DFT results

crystal & space group & system & method & remark & maximum zone-center phonon frequency (no LO-TO splitting) [cm-1] & experiment \\
\hline
Hf8Ru3Au & P4/mmm, #123 & - & PBEsol & without LO-TO splitting & 184 & - \\
La2AsBi & P4/mmm, #123 & - & MACE-MPA-0 (machine-learned potential) & without LO-TO splitting & 137 & - \\
TaFeAs & P-62m, #189 & - & PBEsol & without LO-TO splitting & 288 & - \\
CdMg3S2Te2 & R3m & - & SevenNet-0 (machine-learned potential) & without LO-TO splitting & 346 & - \\
CoNi6AgAl8 & Cmmm, #65 & - & PET-OMat-S (machine-learned potential) & without LO-TO splitting & 364 & - \\
rock-salt RbF & Fm-3m & +2% uniaxial strain along [110] & PBEsol & without LO-TO splitting & 151 & unstrained RbF (Fm-3m): highest zone-centre phonon = 156 cm⁻¹ (far-infrared reflection) \\
CsCl-type plutonium monoselenide & - & - & LDA & without LO-TO splitting & 137 & - \\
Ga2PAs & Cm & +1% biaxial strain in the (010) plane & PBEsol & without LO-TO splitting & 354 & - \\
Pt3Pd7 & Amm2, #38 & - & PET-OMat-S (machine-learned potential) & without LO-TO splitting & 205 & - \\
CdAs2S4 & R-3m, #166 & - & PET-MAD-S 1.6+D3(BJ) (machine-learned potential) & without LO-TO splitting & 312 & - \\
Ba4Pd & Pm-3m & - & MACE-MPA-0 (machine-learned potential) & without LO-TO splitting & 93 & - \\
Mo2Pt2Se5Te3 & P3m1, #156 & - & r2SCAN+rVV10 & without LO-TO splitting & 260 & - \\
TaMo15 & Pm-3m, #221 & - & EAM (force field) & without LO-TO splitting & 285 & - \\
ordered InAs0.2Sb0.8 & I-4, #82 & - & SevenNet-0+D3(BJ) (machine-learned potential) & without LO-TO splitting & 191 & - \\
Ga3NAs2 & I-4m2, #119 & - & PET-OMAD-S (machine-learned potential) & without LO-TO splitting & 436 & - \\
Ru5Mo3 & P4/mmm, #123 & - & SevenNet-l3i5 (machine-learned potential) & without LO-TO splitting & 215 & - \\
C4H12F4O2Se2Sn2 & P-1, #2 & at 1 GPa & r2SCAN+D3(BJ) & without LO-TO splitting & 3186 & - \\
Mn6AlGe & P-6m2 & - & MACE-MPA-0 (machine-learned potential) & not the ground state; without LO-TO splitting & 295 & - \\
In4AlPSb4 & R3m, #160 & - & PET-OMAD-S (machine-learned potential) & without LO-TO splitting & 404 & - \\
ZrCo6P4 & P-6m2 & - & SevenNet-0 (machine-learned potential) & without LO-TO splitting & 347 & - \\
ordered Hg0.4Zn0.6Se & R3m, #160 & - & SevenNet-0 (machine-learned potential) & without LO-TO splitting & 203 & - \\
NbCo3Si5 & I-4m2, #119 & - & PBEsol & without LO-TO splitting & 392 & - \\
UAl2 & Fd-3m & +0.8% uniaxial strain along [001] & PET-OMat-S (machine-learned potential) & without LO-TO splitting & 420 & - \\
PtTe2O8 & C2/m, #12 & - & rev-vdW-DF2 & without LO-TO splitting & 835 & - \\
Pb2SnZnTe4 & C2/m, #12 & - & SevenNet-l3i5 (machine-learned potential) & without LO-TO splitting & 114 & - \\
Rh3Te2 & R32, #155 & - & PBEsol & without LO-TO splitting & 226 & - \\
LaPtGeSi & Cmcm, #63 & - & PBEsol & without LO-TO splitting & 336 & - \\
LaZnAlGaPb & P4mm, #99 & - & PET-OMAD-S (machine-learned potential) & doubtful: it relaxed to a cell whose proportions differ from the given one's by over 8%; without LO-TO splitting & 319 & - \\
PdAuSn6 & R-3 & - & PBEsol & without LO-TO splitting & 188 & - \\
RbNCO & R3m & on the lattice of KNCO & PET-MAD-S 1.6 (machine-learned potential) & without LO-TO splitting & 2210 & - \\
NiCu6 & R-3, #148 & - & PBEsol & without LO-TO splitting & 253 & - \\
Sr4AuHg3 & Pmm2, #25 & - & PBEsol & doubtful: it relaxed to a cell whose proportions differ from the given one's by over 8%; without LO-TO splitting & 120 & - \\